{"compound": "MgZnO2", "space_group": "R-3m", "system": "+1.5% biaxial strain in the (0001) plane, other dimensions held", "method": "PBE", "remark": "without LO-TO splitting", "top zone-centre optical mode [cm^-1]": 502}
{"compound": "GaInN₂", "space_group": "P-4m2, No. 115", "system": "pressure: 1.5 GPa", "method": "r2SCAN", "remark": "without LO-TO splitting", "top zone-centre optical mode [cm^-1]": 636}
{"compound": "Li₂ClBr", "space_group": "P3m1, No. 156", "system": "+2% (0001) biaxial strain", "method": "r2SCAN", "remark": "without LO-TO splitting", "top zone-centre optical mode [cm^-1]": 356}
{"compound": "ZnSiSb₂", "space_group": "P3m1, No. 156", "method": "PBE", "remark": "without LO-TO splitting", "top zone-centre optical mode [cm^-1]": 340}
{"compound": "NbSe₂", "system": "two-dimensional crystal, isotropic in-plane strain of -1.5%", "method": "LDA", "remark": "without LO-TO splitting", "top zone-centre optical mode [cm^-1]": 304}
{"compound": "LaScAl₂O₆", "space_group": "I-42m, No. 121", "method": "SevenNet-0 (machine-learned potential)", "remark": "without LO-TO splitting", "top zone-centre optical mode [cm^-1]": 747}
{"compound": "Cd5HgS2Se4", "space_group": "P3m1", "method": "Stillinger-Weber (force field)", "remark": "without LO-TO splitting", "top zone-centre optical mode [cm^-1]": 366}
{"compound": "cubic BaF₂", "system": "-2% (110) biaxial strain", "method": "MACE-MPA-0 (machine-learned potential)", "remark": "without LO-TO splitting", "top zone-centre optical mode [cm^-1]": 254, "measured": "unstrained BaF2 (fluorite, Fm-3m): highest zone-centre phonon = 240.9 cm⁻¹ (single crystal, 300 K, Raman spectroscopy)"}